First-principles data

crystal  symmetry  method  remark  result  experimental value
C26H16CuN4O4  No. 2  r2SCAN+rVV10  -  band gap pressure coefficient -26.8 meV/GPa; theoretical volumetric deformation potential of the energy gap 0.32 eV; theoretical V(∂Eg^dir/∂V) 1.19 eV; bulk modulus B 11.9 GPa  -
BaIrV2O8  No. 147  r²SCAN  -  band gap pressure coefficient 33.3 meV/GPa; theoretical volumetric deformation potential of the energy gap -1.06 eV; theoretical V(∂Eg^dir/∂V) -1.14 eV; d ln M/d ln V 0.30; bulk modulus B 31.9 GPa  -
Ba2GaTaO6  No. 225  r²SCAN  -  band gap pressure coefficient 13.2 meV/GPa; theoretical volumetric deformation potential of the energy gap -2.28 eV; theoretical V(∂Eg^dir/∂V) -2.28 eV; bulk modulus B 172 GPa  -
Sr2Ca(BO3)2  No. 166  r²SCAN  -  band gap pressure coefficient 56.5 meV/GPa; theoretical volumetric deformation potential of the energy gap -5.13 eV; theoretical V(∂Eg^dir/∂V) -5.13 eV; bulk modulus B 90.9 GPa  -
CuC3N7H4  No. 2  r2SCAN+rVV10  -  band gap pressure coefficient -2.1 meV/GPa; theoretical volumetric deformation potential of the energy gap 0.04 eV; theoretical V(∂Eg^dir/∂V) -0.21 eV; d ln M/d ln V 0.07; bulk modulus B 16.6 GPa  -
layered Li2MnO3  No. 12  r2SCAN+U  -  band gap pressure coefficient 26.9 meV/GPa; theoretical volumetric deformation potential of the energy gap -3.36 eV; theoretical V(∂Eg^dir/∂V) -3.54 eV; d ln M/d ln V 0.29; bulk modulus B 125 GPa  -
SrAg2(CO3)2  No. 147  r2SCAN+rVV10  -  band gap pressure coefficient 60.2 meV/GPa; theoretical volumetric deformation potential of the energy gap -2.42 eV; theoretical V(∂Eg^dir/∂V) -2.59 eV; bulk modulus B 40.2 GPa  -
C6H18N2O6S2Zn  No. 15  r2SCAN+rVV10  -  band gap pressure coefficient 65.8 meV/GPa; theoretical volumetric deformation potential of the energy gap -1.08 eV; theoretical V(∂Eg^dir/∂V) -1.03 eV; bulk modulus B 16.4 GPa  -
Ba3V2Se8  R-3m  r2SCAN+rVV10  -  band gap pressure coefficient -24.2 meV/GPa; theoretical volumetric deformation potential of the energy gap 0.94 eV; theoretical V(∂Eg^dir/∂V) 1.15 eV; bulk modulus B 38.6 GPa  -
YFeSbO6  No. 149  r2SCAN+U  -  band gap pressure coefficient -2.1 meV/GPa; theoretical volumetric deformation potential of the energy gap 0.30 eV; theoretical V(∂Eg^dir/∂V) 0.33 eV; d ln M/d ln V 0.19; bulk modulus B 147 GPa  -
BaY2F8  C2/m  r²SCAN  -  band gap pressure coefficient 26.5 meV/GPa; theoretical volumetric deformation potential of the energy gap -2.33 eV; theoretical V(∂Eg^dir/∂V) -1.90 eV; bulk modulus B 88.0 GPa  -
Li2S2O7  No. 62  r²SCAN  -  band gap pressure coefficient 60.9 meV/GPa; theoretical volumetric deformation potential of the energy gap -2.32 eV; theoretical V(∂Eg^dir/∂V) -2.35 eV; bulk modulus B 38.1 GPa  -
Rb2BiWO4(PO4)  No. 73  r²SCAN  -  band gap pressure coefficient -6.3 meV/GPa; theoretical volumetric deformation potential of the energy gap 0.31 eV; bulk modulus B 49.8 GPa  -
NaSbF6  No. 225  r²SCAN  -  band gap pressure coefficient 57.2 meV/GPa; theoretical volumetric deformation potential of the energy gap -1.45 eV; theoretical V(∂Eg^dir/∂V) -1.45 eV; bulk modulus B 25.4 GPa  -
Sr2PdTiO6  No. 14  r²SCAN  -  band gap pressure coefficient 17.2 meV/GPa; theoretical volumetric deformation potential of the energy gap -3.09 eV; theoretical V(∂Eg^dir/∂V) -3.06 eV; bulk modulus B 179 GPa  -
hexagonal YMnO3  No. 185  r2SCAN+U  -  band gap pressure coefficient 11.0 meV/GPa; theoretical volumetric deformation potential of the energy gap -1.78 eV; theoretical V(∂Eg^dir/∂V) -1.78 eV; d ln M/d ln V 0.29; bulk modulus B 162 GPa  -
Cu8Fe2O5(PO4)4  No. 5  r2SCAN+U  -  band gap pressure coefficient 12.1 meV/GPa; theoretical volumetric deformation potential of the energy gap -1.21 eV; theoretical V(∂Eg^dir/∂V) -1.49 eV; d ln M/d ln V 0.02; bulk modulus B 100 GPa  -
CsTm2Cu3Se5  Cmcm  r²SCAN  4f levels left out  band gap pressure coefficient -41.7 meV/GPa; theoretical volumetric deformation potential of the energy gap 2.17 eV; theoretical V(∂Eg^dir/∂V) 0.21 eV; bulk modulus B 51.9 GPa  -
ZnGaAlTe3Se  No. 1  r2SCAN+rVV10  -  band gap pressure coefficient -66.0 meV/GPa; theoretical volumetric deformation potential of the energy gap 2.56 eV; bulk modulus B 38.8 GPa  -
MnV2O5  No. 63  r2SCAN+U  -  band gap pressure coefficient -13.2 meV/GPa; theoretical volumetric deformation potential of the energy gap 2.18 eV; theoretical V(∂Eg^dir/∂V) 2.25 eV; d ln M/d ln V 0.21; bulk modulus B 165 GPa  -
KPdPaS3  No. 63  r²SCAN  -  band gap pressure coefficient 17.7 meV/GPa; theoretical volumetric deformation potential of the energy gap -0.64 eV; theoretical V(∂Eg^dir/∂V) -0.59 eV; bulk modulus B 36.1 GPa  -
alpha-Sr3(PO4)2  R-3m  r²SCAN  -  band gap pressure coefficient 73.4 meV/GPa; theoretical volumetric deformation potential of the energy gap -7.06 eV; bulk modulus B 96.2 GPa  bulk modulus 89.5 GPa (powder, room-temperature synchrotron XRD in multianvil press to 20 GPa)
tychite (Na6Mg2(CO3)4(SO4))  -  r²SCAN  -  band gap pressure coefficient 54.8 meV/GPa; theoretical volumetric deformation potential of the energy gap -3.48 eV; theoretical V(∂Eg^dir/∂V) -3.48 eV; bulk modulus B 63.4 GPa  -
C8H17B10NO  No. 4  r2SCAN+rVV10  -  band gap pressure coefficient -152 meV/GPa; theoretical volumetric deformation potential of the energy gap 1.62 eV; theoretical V(∂Eg^dir/∂V) 1.52 eV; bulk modulus B 10.7 GPa  -
Mg4NiO5  No. 12  r2SCAN+U  -  band gap pressure coefficient 8.7 meV/GPa; theoretical volumetric deformation potential of the energy gap -1.53 eV; theoretical V(∂Eg^dir/∂V) -1.91 eV; d ln M/d ln V -0.01; bulk modulus B 175 GPa  -
MgSn(AsO4)2  No. 12  r²SCAN  -  band gap pressure coefficient 13.3 meV/GPa; theoretical volumetric deformation potential of the energy gap -0.93 eV; theoretical V(∂Eg^dir/∂V) -1.02 eV; bulk modulus B 69.9 GPa  -
CuMg2(PO4)2  No. 2  r²SCAN  -  band gap pressure coefficient 13.1 meV/GPa; theoretical volumetric deformation potential of the energy gap -1.13 eV; theoretical V(∂Eg^dir/∂V) -2.40 eV; d ln M/d ln V 0.04; bulk modulus B 86.7 GPa  -
KCeP4O12  No. 4  r2SCAN+U  -  band gap pressure coefficient 0.3 meV/GPa; theoretical volumetric deformation potential of the energy gap -0.02 eV; theoretical V(∂Eg^dir/∂V) -0.01 eV; d ln M/d ln V -0.01; bulk modulus B 44.6 GPa  -
ZnBeS2  No. 33  r²SCAN  -  band gap pressure coefficient -0.8 meV/GPa; theoretical volumetric deformation potential of the energy gap 0.07 eV; bulk modulus B 87.2 GPa  -
BaInAsO  Pmc21  r2SCAN+rVV10  -  band gap pressure coefficient 6.3 meV/GPa; theoretical volumetric deformation potential of the energy gap -0.30 eV; theoretical V(∂Eg^dir/∂V) -1.05 eV; bulk modulus B 47.1 GPa  -
Cs2MgH4  No. 62  r²SCAN  -  band gap pressure coefficient 22.5 meV/GPa; theoretical volumetric deformation potential of the energy gap -0.28 eV; theoretical V(∂Eg^dir/∂V) -0.41 eV; bulk modulus B 12.6 GPa  -
C7H4FeN3O2S2  No. 2  r2SCAN+rVV10  -  band gap pressure coefficient -75.6 meV/GPa; theoretical volumetric deformation potential of the energy gap 0.90 eV; theoretical V(∂Eg^dir/∂V) 0.62 eV; d ln M/d ln V 0.23; bulk modulus B 11.9 GPa  -